r2SCAN+rVV10 run on AuCs2H2I (space group #123) finished: density = 5.35 g/cm³, energy above competing phases = 29 meV/atom, cohesive energy = 2.69 eV/atom
HSE run on SnAs (space group #12) finished: computed least direct gap = 0.61 eV, density = 5.56 g/cm³, energy above competing phases = -25 meV/atom
r²SCAN run on SrCaCo2N2 (space group P4/mmm), temperature: 300 (remark: without scattering by spins) finished: lattice thermal conductivity in its best direction at 300 K by the Boltzmann equation in r2SCAN = 64.16 W/(m K), mean lattice thermal conductivity with one isotope of each element at 300 K by the Boltzmann equation in r2SCAN = 27.56 W/(m K), lattice thermal conductivity along a at 300 K by the Boltzmann equation in r2SCAN = 8.09 W/(m K), lattice thermal conductivity along b at 300 K by the Boltzmann equation in r2SCAN = 8.09 W/(m K), lattice thermal conductivity along c at 300 K by the Boltzmann equation in r2SCAN = 64.16 W/(m K)
GGA-PBEsol run on Be2NbC2 (space group #194) finished: logarithmic mean energy of the phonons that couple = 33.7 meV, London penetration depth without defects = 70 nm, coherence length without defects = 19 nm, spread of the superconducting gap over the Fermi surface = 40 %, product of λ and the phonons' mean square energy = 1611 meV²
strained cells' stresses (r2SCAN) run on Cu2SrSiTe4 (space group #121), temperature: 600, bands: hse06, carriers: electrons, doping: 19 finished: longitudinal modulus, as AMSET was given it = 44 GPa
HSE06+D3 run on InTe (space group #194) finished: volume = 34 Å³ per atom [experiment: InTe (Fm-3m): volume 29.22 Å³/atom (diffraction)]
r2SCAN, for the best-conducting or the mean polarisation run on Cs2GaO2 (space group Ibam), wavelength: 555, thickness: 200 finished: energy of the lowest plasmon for the best-conducting or the mean polarisation = 1.56 eV, photon energy at which transitions between bands give an ε2 of 1 for the best-conducting or the mean polarisation = 6.25 eV
r²SCAN run on Pt6SbS11 (space group #10) finished: volume = 21 Å³ per atom
Meep, on r2SCAN with the gap of HSE06 run on Pd2SeS3 (space group #4) finished: wire-grid extinction ratio at 248 nm = 22.7 dB, wire-grid transmittance at 248 nm = 44 %
r²SCAN run on K2C6F (space group P-3m1) finished: contrast of the reflectance between polarisations at 633 nm = 76 points, mean ε2 of the transitions between bands from 800 to 2500 nm = 0.2, mean absorption of a small sphere in water from 700 to 1350 nm = 7.4 μm² per μm³, mean absorption of a small sphere in water from 400 to 700 nm = 41.1 μm² per μm³
r²SCAN run on BaPd2Al2 (space group I4/mmm), (103) surface finished: surface energy = 0.8 J/m²
Boltzmann equation in PET-MAD, on a structure that the potential relaxed and DFT didn't run on ReKO4 (space group #88), temperature: 300 finished: share of the lattice thermal conductivity that is tunnelling between modes at 300 K by the Boltzmann equation in a learned potential = 21.31 %, share of the heat-carrying phonons' scattering that is by four-phonon collisions at 300 K by the Boltzmann equation in a learned potential = 17.0 %, free path beyond which half of the heat is carried at 300 K by the Boltzmann equation in a learned potential = 9.4 nm, lattice thermal conductivity along a at 300 K by the Boltzmann equation in a learned potential = 0.98 W/(m K), lattice thermal conductivity along b at 300 K by the Boltzmann equation in a learned potential = 0.98 W/(m K), lattice thermal conductivity along c at 300 K by the Boltzmann equation in a learned potential = 0.93 W/(m K)
r2SCAN, with independent particles run on Ba4Pb3Ti4Nb4O24 (space group P-43m), gap: HSE06, wavelength: 248, period: 100, width: 27, height: 150 finished: film's refractive index n at 248 nm = 2.82, film's extinction coefficient k at 248 nm = 1.52
the Bethe-Salpeter equation (on r2SCAN's bands) run on Pb2BaF6 (space group #164) finished: binding energy of the lowest singlet exciton by the Bethe-Salpeter equation = 1.173 eV, height of the first bright exciton above the lowest singlet = 73 meV, separation of the lowest singlet from the first that isn't dark = 73 meV, total oscillator strength of the first bright exciton = 8.67 per nm³, best-polarised oscillator strength of the first bright exciton = 13.0 per nm³, height of the lowest singlet exciton above the lowest triplet = 521.0 meV
r²SCAN run on Y2Mo3O12 (space group C2/c) finished: volume = 13 Å³ per atom [experiment: Y2Mo3O12 (P-421m): volume 16.54 Å³/atom (293 K, diffraction)]
AMSET (r2SCAN's bands fitted to HSE06's, with spin-orbit coupling) run on Ge3O3N2 (space group #36), temperature: 300, bands: hse06, carriers: electrons, doping: 19 finished: Seebeck coefficient with 10¹⁹ electrons per cm³ at 300 K by AMSET = -161 μV/K, peak power factor with electrons at 300 K by AMSET = 3.6 μW/(cm K²), peak power factor with electrons at 300 K by AMSET along the best axis = 3.8 μW/(cm K²), ratio of the best axis's peak power factor with electrons at 300 K by AMSET to the worst axis's at that doping = 1.2, peak figure of merit with electrons at 300 K for an assumed lattice = 0.10